When CdCu2GeS3Se (space group Cm) is calculated with HSE06, the computed direct band gap is 1.41 eV. We ran HSE06 on DyUO$_{4}$ (space group Fd$\bar{3}$m, No. 227) (remark: 4f levels left out) and found that its computed direct band gap is 2.65 eV. We ran HSE06 on Zr$_{2}$Si$_{2}$Te$_{3}$S$_{4}$ (space group P$\bar{1}$, No. 2) and found that its computed direct band gap is 0.56 eV and its computed band gap with SOC is 0.43 eV. We ran HSE06 on CuZn$_{3}$AlSe$_{2}$S$_{3}$ (space group C222, No. 21) and found that its computed direct band gap is 2.59 eV, its theoretical density is 4.35 g/cc and its energy relative to competing phases is 15 meV atom⁻¹. We ran HSE06 on TlGaI$_{4}$ (space group P2$_{1}$/c, No. 14) and found that its computed direct band gap is 3.46 eV and its computed band gap with SOC is 3.17 eV. We ran r2SCANh on YCuO$_{2}$ (space group P2$_{1}$/m, No. 11) and found that its computed direct band gap is 2.63 eV, its theoretical density is 4.96 g/cc and its energy relative to competing phases is 39 meV atom⁻¹. We ran HSE06 on Li$_{8}$HfO$_{6}$ (space group R$\bar{3}$, No. 148) and found that its computed direct band gap is 7.42 eV. When Cu$_{2}$InAlSe$_{4}$ (space group I$\bar{4}$, No. 82) is calculated with HSE06, the computed direct band gap is 1.50 eV, the computed band gap with SOC is 1.43 eV, the theoretical density is 5.19 g/cc and the energy relative to competing phases is 3 meV atom⁻¹. We ran HSE06 on LiCuCdGeS$_{4}$ (space group Pna2$_{1}$, No. 33) and found that its computed direct band gap is 2.13 eV and its computed band gap with SOC is 2.13 eV. We ran HSE06 on CdZnPBr (space group I2$_{1}$2$_{1}$2$_{1}$, No. 24) and found that its computed direct band gap is 2.29 eV. We ran HSE06 on NaB$_{5}$C (space group P4mm, No. 99) and found that its computed direct band gap is 2.11 eV. When ordered Rb$_{0.25}$K$_{0.75}$Te (space group Pmm2, No. 25) is calculated with HSE06, the computed direct band gap is 1.65 eV. When Ca$_{4}$H$_{5}$(NH)(NH$_{2}$) (space group Cm, No. 8) is calculated with r²SCAN, the computed direct band gap is 2.93 eV. When BeZnGe2As4 (space group P-42c) is calculated with HSE06, the computed direct band gap is 0.79 eV and the computed band gap with SOC is 0.33 eV. In experiments on GeO2 (phase not stated), the density is 4.228 g/cm³ (298 K). In experiments on GeO2 (rutile, P42/mnm), the band gap is 4.68 eV (10 K, optical absorption) and the band gap is 4.68 eV. When beta-cristobalite-type GeO2 (space group I-42d) is calculated with HSE06, the computed direct band gap is 6.00 eV, the computed band gap with SOC is 5.81 eV, the theoretical density is 3.50 g/cc and the energy relative to competing phases is 10 meV atom⁻¹. Measurements on BaGe2 (Pnma) find a band gap of 1.0 eV (orthorhombic). We ran HSE06 on orthorhombic BaGe$_{2}$ and found that its computed direct band gap is 1.11 eV and its computed band gap with SOC is 0.99 eV. When Hg$_{3}$As$_{2}$Se$_{6}$ (space group I$\bar{4}$3m, No. 217) is calculated with HSE06, the computed direct band gap is 2.17 eV and the computed band gap with SOC is 2.17 eV. When CaSmAlSiO$_{6}$ (space group R3, No. 146) is calculated with HSE06 (remark: 4f levels left out), the computed direct band gap is 6.55 eV. When ordered Na$_{1.5}$Li$_{1.5}$Sb (space group P$\bar{3}$m1, No. 164) is calculated with HSE06, the computed direct band gap is 1.48 eV. We ran HSE06 on Sc$_{2}$HfPt$_{3}$SnSb$_{2}$ (space group P$\bar{4}$m2, No. 115) and found that its computed direct band gap is 1.00 eV and its computed band gap with SOC is 0.86 eV. We ran HSE06 on LuCuO$_{2}$ (space group R$\bar{3}$m, No. 166) and found that its computed direct band gap is 4.10 eV. When Tm$_{2}$Hf$_{2}$O$_{7}$ (space group Ama2, No. 40) is calculated with HSE06 (remark: 4f levels left out), the computed direct band gap is 5.40 eV. We ran HSE06 on Hf$_{2}$O$_{3}$Te (space group Pca2$_{1}$, No. 29) and found that its computed direct band gap is 1.96 eV. When Ca$_{2}$HfTiO$_{6}$ (space group P2$_{1}$/c, No. 14) is calculated with HSE06, the computed direct band gap is 4.64 eV and the computed band gap with SOC is 4.60 eV. We ran HSEsol on Sr$_{3}$LuGaO$_{6}$ (space group R$\bar{3}$c, No. 167) and found that its computed direct band gap is 5.21 eV, its computed band gap with SOC is 5.18 eV, its theoretical density is 6.72 g/cc and its energy relative to competing phases is 8 meV atom⁻¹. When Sr$_{6}$Ru$_{5}$O$_{18}$ (space group P3, No. 143) is calculated with r²SCAN, the computed direct band gap is 0.68 eV. Experiment gives TaSbO4 (Pna21) a band gap of 3.7 eV (powder, diffuse reflectance). We ran HSE06 on TaSbO$_{4}$ (space group Pnna, No. 52) and found that its computed direct band gap is 4.19 eV and its computed band gap with SOC is 4.13 eV. When CsKWS$_{4}$ (space group Pnma, No. 62) is calculated with HSE06+D3, the computed direct band gap is 2.69 eV, the computed band gap with SOC is 2.69 eV, the theoretical density is 3.98 g/cc and the energy relative to competing phases is -1 meV atom⁻¹. We ran HSE06 on Ga$_{2}$AlSe$_{2}$S$_{2}$ (space group P6$_{3}$/mmc, No. 194) and found that its computed direct band gap is 2.63 eV. When Na2ZnNiO4 (space group P4122) is calculated with HSE06, the computed direct band gap is 2.58 eV. When InAl$_{2}$Sb$_{3}$ (space group Cmc2$_{1}$, No. 36) is calculated with HSE06, the computed direct band gap is 1.32 eV. When AgScTe2 (space group Fd-3m) is calculated with r²SCAN, the computed direct band gap is 1.09 eV.